Calculated properties

crystal & symmetry & system & functional & remark & result & lab value \\
\hline
gamma-Ca2SiO4 & Pnma & +2.4% biaxial strain in the (010) plane & DFT-PBEsol & - & energy relative to the unstrained cell 7.461 meV/atom; mean in-plane stress, positive in tension 3.807 GPa & - \\
Au1 Mg2 Ni1 & P4/mmm & - & DFT-r2SCAN & - & calculated band gap 0.00 eV & - \\
TaReSe4 & P2/m & - & rev-vdW-DF2 & - & density of states within about 0.2 eV of the Fermi level 0.332 states/eV per atom & - \\
ordered In$_{0.5}$Ga$_{1.5}$O$_3$ & Cm & - & PET-OMAD-S+D3(BJ) (machine-learned potential) & - & volume 11.3 Å³/atom & - \\
Mn2 O3 Sr1 & Cmmm & - & CHGNet 0.3.0 (machine-learned potential) & without LO-TO splitting & top optical phonon 474 cm-1 & - \\
F3 K1 Ni1 & I4/mcm & - & DFT-HSE06 & not the ground state & net moment 0.40 μB/atom & - \\
clausthalite (PbSe) & - & - & DFT-r2SCAN & - & bulk modulus 54 GPa & bulk modulus = 50 GPa \\
Cr3Ge & Pm-3n & +1% biaxial strain in the (001) plane & DFT-PBEsol & - & density of states within about 0.2 eV of the Fermi level 0.801 states/eV per atom & - \\
calcite LuBO$_3$ & - & - & PBE+D3(BJ) & - & hole mass (harmonic mean over directions) 1.323 m_e & - \\
ordered ZnS$_{0.625}$Se$_{0.375}$ & P3m1 & - & DFT-PBEsol & without LO-TO splitting & top optical phonon 334 cm-1 & - \\
Rh & Fm-3m & - & DFT-PBE & - & elastic constant C44 188.6 GPa; Poisson's ratio (Hill average) 0.251; longitudinal speed of sound in a polycrystal 6.268 km/s; transverse speed of sound in a polycrystal 3.616 km/s; elastic Debye temperature 493.6 K & C44 = 184.1 GPa (single crystal, 300 K), Poisson's ratio = 0.26 (polycrystal, 295 K), longitudinal speed of sound = 6 km/s (polycrystal), transverse speed of sound = 3.64 km/s (polycrystal), Debye temperature = 480 K (fcc) \\
Ba2ZrTiO6 & P4/mmm & - & LAK & doubtful: it includes the strain energy of another functional's geometry & energy of formation -3.48 eV/atom & - \\
Ag1 Mo3 & P2/m & +3% uniaxial strain parallel to [100] & DFT (LDA) & - & volume 15.3 Å³/atom & - \\
rutile VO$_2$ & P4$_2$/mnm & magnetic moments reversed on every other (110) plane & DFT-r2SCAN & - & net moment 0.00 μB/atom & - \\
Ba2 O6 Sn1 Ti1 & P4/mmm & -1.2% uniaxial strain parallel to [001] & SevenNet-0 (machine-learned potential) & - & volume 13.8 Å³/atom & - \\
N4 Nb2 Ta1 Zr1 & P3m1 & - & PET-MAD-S 1.6 (machine-learned potential) & - & shear modulus (Hill average) 193.8 GPa; Young's modulus (Hill average) 460.4 GPa; elastic constant C11 493.3 GPa; elastic constant C12 118.9 GPa; elastic constant C13 90.87 GPa; elastic constant C33 633.6 GPa & - \\
C4 Ti2 V1 Zr1 & Pmmm & - & PET-MAD-S 1.6 (machine-learned potential) & - & bulk modulus 238 GPa & - \\
C3 Mo2 W1 & P$\bar{6}$m2 & - & DFT-PBEsol & without LO-TO splitting & top optical phonon 724 cm-1 & - \\
ordered MoS$_{0.25}$Te$_{1.75}$ & Cm & (001) in-plane biaxial strain of +2% & rev-vdW-DF2 & - & longest distance from Te to its first shell of neighbours 2.756 Å; strain normal to the (001) plane -0.770 % & - \\
MoPdGe & P4/nmm & - & DFT (LDA) & doubtful: it includes the strain energy of another functional's geometry & energy of formation -0.12 eV/atom & - \\
alpha-Sr$_3$P$_2$O$_8$ & R$\bar{3}$m & +2% [11$\bar{2}$0] uniaxial strain, lateral dimensions fixed & WC & - & mean electron mass 0.43 m_e & - \\
As1 Ge1 Se1 & - & ultrathin sheet, uniaxial strain of +2% in the sheet plane, transverse to the shortest primitive vector, no Poisson relaxation & HSE06@PBE & - & electron affinity 3.74 eV & - \\
Pd1 S5 Ta2 & - & ultrathin sheet, with the lattice vectors of PdTa$_2$Se$_5$ & HSE03 & - & ionization energy 5.99 eV & - \\
cubic AlP & - & (001) in-plane biaxial strain of +0.75% & GFN1-xTB (tight binding) & without LO-TO splitting & top optical phonon 364 cm-1 & unstrained AlP (zincblende, F-43m): zone-centre TO phonon = 54.5 meV \\
Cd1 O4 S1 & I$\bar{4}$ & - & DFT-PBEsol & - & density 3.250 g/cm³; mean distance to the nearest neighbour 1.601 Å; lattice constant a 5.288 Å; mean distance from the Cd site to its 4 nearest neighbours 2.168 Å & Cd1 O4 S1 (orthorhombic, Pmn21): density = 4.691 g/cm³ \\
Sn2PtSSe5 & - & sheet, +3% biaxial strain in its plane & PET-MAD-S 1.6+D3(BJ) (machine-learned potential) & - & energy relative to the unstrained cell 20.46 meV/atom; mean in-plane stress, positive in tension 2.538 N/m & - \\
rock-salt LaS & Fm-3m & - & DFT-PBE & - & density of states within about 0.2 eV of the Fermi level 0.578 states/eV per atom; mean Fermi velocity 6.898 10⁵ m/s; Drude plasma energy (mean over directions) 5.684 eV; resistivity times mean free path, ρλ (mean over directions) 11.25 10⁻¹⁶ Ω m² & - \\
Fe3 Mn1 & R$\bar{3}$m & (11$\bar{2}$0) in-plane biaxial strain of +0.5% & DFT-PBEsol & - & net moment 1.78 μB/atom & - \\
In1 N1 & - & - & DFT-r2SCAN & - & lowest optical phonon at the zone centre (negative if imaginary) 87.17 cm⁻¹ & - \\
ordered Cd$_{0.5}$Hg$_{0.5}$S & P3m1 & +2.4% biaxial (10$\bar{1}$0) strain at constant perpendicular cell length & DFT (LDA) & without LO-TO splitting & top optical phonon 288 cm-1 & - \\
Al3 As1 Ga3 P5 & Pmm2 & -1% uniaxial strain parallel to [100] & DFT-PBE & doubtful & mean electron mass 0.19 m_e & - \\
Si1 Ta1 Ti1 & Pnma & - & MACE-MPA-0 (machine-learned potential) & - & lowest optical phonon at the zone centre (negative if imaginary) 93.72 cm⁻¹ & - \\